First-principles data

SnGe (P6$_{3}$/mmc, hexagonal) was studied in DFT (LDA), where its calculated bandgap equals 0.00 eV.

Within DFT (LDA), a (100) slab of SrCu$_{2}$S$_{2}$ (I4/mmm, tetragonal) (11.2 Å film) is found to have a calculated bandgap of 0.42 eV.

Within DFT-HSE06, a (100) slab of BaZnAsF (P4/nmm, tetragonal) (8.4 Å film) is found to have a calculated bandgap of 1.78 eV.

Li2TaNbO6 (C2) was studied in DFT (LDA), where its calculated bandgap equals 3.63 eV.

Experiment gives CuGaS2 (I-42d) a band gap of 2.43 eV. Within DFT-PBE, CuGaS$_{2}$ (P4/mmm, tetragonal) is found to have a calculated bandgap of 0.00 eV.

In experiments on Ga (Cmce), the band gap is 0 eV (a metal, no gap). alpha-Ga was studied in DFT (LDA), where its calculated bandgap equals 0.00 eV.

In the lab, AgBiS2 (alloy, Fm-3m) shows a band gap of 0.98 eV (295 K, UV-Vis-NIR absorption). AgBiS$_{2}$ (R$\bar{3}$m, rhombohedral) was studied in DFT-PBE, where its calculated bandgap equals 0.43 eV.

As measured, bulk FePd3 (Pm-3m) has a band gap of 0 eV (a metal, no gap). Within DFT-PBEsol, the (111) surface of L12 FePd3 (Pm-3m) (4.4 Å film) is found to have a calculated bandgap of 0.00 eV.